Within HISS, a (11-20) slab of MoScC2 (about 8 Å thick (on the ordered crystal's own axes)) is found to have a calculated band gap of 0.00 eV.
Within HISS+SOC, the (110) facet of ZnNiHfMg (space group F-43m) (11.1 Å film) is found to have a calculated band gap of 0.00 eV.
Within r2SCAN+rVV10, AuLaPH (space group P3m1) is found to have a calculated band gap of 0.44 eV.
Within HSE06 hybrid DFT, the (110) surface of CuAuSn (space group F-43m) (8.6 Å film) is found to have a calculated band gap of 0.00 eV.
The (110) facet of Cu5YLa4 (space group P4/mmm) (10.0 Å film) was studied in DFT (PBEsol), where its calculated band gap equals 0.00 eV.
Within r2SCAN meta-GGA, the (11-20) facet of NbTa2CN2 (space group P3m1) (5.9 Å film) is found to have a calculated band gap of 0.00 eV.
Within r2SCAN meta-GGA, BPSe4 (space group I-4) is found to have a calculated band gap of 1.50 eV.
Within HSE06 hybrid DFT, the (11-20) surface of SrNiCuSi (space group R3m) (6.1 Å film) is found to have a calculated band gap of 0.00 eV.
Ca2Sb2O2Se3 (space group C2/m) was studied in r2SCAN meta-GGA, where its calculated band gap equals 0.45 eV.
Within HSE06 hybrid DFT, the (100) facet of PtIr2 (space group I4/mmm) (6.8 Å film) is found to have a calculated band gap of 0.00 eV.
Within r2SCAN meta-GGA, the (100) facet of Al2GaN3 (space group I-4m2) (9.4 Å film) is found to have a calculated band gap of 2.73 eV. Experiment gives Al2GaN3 (alloy, P63mc) a band gap of 4.87 eV (film, optical transmittance and reflectance).
Within r2SCAN+SOC, the (100) surface of CaZrIr2Al (space group I-4m2) (6.3 Å film) is found to have a calculated band gap of 0.00 eV.
Within HSE06 hybrid DFT, the (010) facet of Mg3SeTe2 (space group Cc) (13.3 Å film) is found to have a calculated band gap of 3.26 eV.
The (110) facet of CuMn4Ti5 (space group P4/mmm) (4.2 Å film) was studied in PBEsol+DMFT, where its calculated band gap equals 0.00 eV.
Within HSE06 hybrid DFT, the (100) facet of Co2YGe2 (space group I4/mmm) (5.8 Å film) is found to have a calculated band gap of 0.00 eV.
Within DFT (PBEsol), Mg2Y2Pd8SnPb3 (space group Cm) is found to have a calculated band gap of 0.00 eV.